DFT results

r2SCAN run on CaSnO3 [R-3], Pt substituting for Ca, 1 in 6 finished: a = 5.486 Å, c-axis lattice parameter = 15.28 Å, mean dopant–neighbour distance over the 6 closest atoms = 2.326 Å, relative change in mean atomic volume = -0.716 %
LDA run on Y4SiAs2Se [I-4m2, no. 119], point defect Sb(As) (site 2 of 2), 1 of 8 replaced (remark: doubtful: it includes the strain energy of another functional's geometry) finished: energy of substitution = 1.12 eV
PBEsol run on (100)-oriented ordered Hg0.75Zn0.25Te surface [I-42m, no. 121], t_film = 6.4 Å (remark: doubtful: the cells may differ in a second way, such as a distortion that only some of them made, so their differences needn't come from the stated change) finished: electron affinity (EA) = 4.21 eV
HSE06 run on CaNi3Al2 [P6/mmm, no. 191], neutral point defect V(Ca), supercell of 36 atoms finished: mean density of states in a window of roughly ±0.4 eV centred on E_F = 0.295 states/eV per atom
HSE06 run on (100)-oriented In2AlAsSb2 surface [I-4m2, no. 119], t_film = 8.8 Å finished: calculated energy gap = 1.35 eV
HSE06 run on SrP2 [P21/c, no. 14], point defect As(P) (site 2 of 3), 1 of 24 replaced finished: calculated largest E_g near the Fermi energy = 1.418 eV, calculated energy of the lowest unoccupied state relative to the highest occupied state = 1.418 eV; vs measured: undoped SrP2 (P21/c): band gap = 1.3 eV (UV-vis spectroscopy)
r2SCAN run on TiCrMnAl [F-43m, no. 216] (remark: doubtful) finished: mean density of states in a window of roughly ±0.2 eV centred on E_F = 0.670 states/eV per atom, ⟨v_F⟩ = 2.723 10⁵ m/s, spin polarization around the Fermi energy = -87.27 %, maximum spin magnetic moment on a single atom = 2.580 μ_B
PBEsol run on MoCo2Al [Fm-3m], neutral Al-on-Co antisite, 32-atom cell finished: mean density of states in a window of roughly ±0.4 eV centred on E_F = 1.090 states/eV per atom, spin polarization around the Fermi energy = -12.38 %, net magnetic moment of the simulation cell (spin only) = 17.51 μ_B, maximum spin magnetic moment on a single atom = 1.030 μ_B
BEEF-vdW run on (100)-oriented HfS surface [I41md, no. 109], t_film = 11.8 Å finished: electron affinity (EA) = 4.29 eV
HSE06 run on (100)-oriented Ca2Al3 surface [Fdd2, no. 43], t_film = 7.6 Å finished: mean density of states in a window of roughly ±0.2 eV centred on E_F = 0.512 states/eV per atom
HSE06 run on Cd4S3Se [C2/m], Cl substituting for S (site 2 of 2), 1 in 12 (remark: doubtful: it includes the strain energy of another functional's geometry) finished: energy of substitution = -0.54 eV
LDA run on ordered MoS1.2Se0.8 [Cm, no. 8], neutral point defect S(Mo) (next to 5 S and 1 Se), 30-atom supercell, elemental reference states (remark: doubtful: it includes the strain energy of another functional's geometry) finished: E_f = 5.28 eV